First-principles data

## HfTiSi2O8 (C222)
r2SCAN meta-GGA results
remark: doubtful: two programs disagree under PBEsol
mean lattice thermal conductivity at 300 K: 6.333 W/(m K)
mean lattice thermal conductivity at 300 K with a single isotope of each element: 6.344 W/(m K)

## W4S3Se5 (P3m1), biaxially strained by -2.4% in the (0001) plane
TASK results
computed band gap: 0.8 eV

## TiZrTa2Ge2 (I4mm)
r2SCAN meta-GGA results
lowest optical phonon at the zone centre (negative if imaginary): 116.2 cm⁻¹

## Pt6AlGe (I-42m)
DFT (PBEsol) results
bulk modulus: 243 GPa

## Sb3Se2 (R-3m)
GAM results
volume: 32 Å³/atom

## CdGeP2 chalcopyrite, biaxially strained by -2% in the (110) plane
HISS results
volume: 22 Å³/atom
lab value: unstrained CdGeP2 (I-42d): volume = 22.15 Å³/atom (diffraction)

## La3Ga2 (I4/mmm)
AM05 results
volume: 27 Å³/atom

## Mg2SeTe (I-42d), biaxially strained by +1.2% in the (001) plane
vdW-DF-cx results
volume: 31 Å³/atom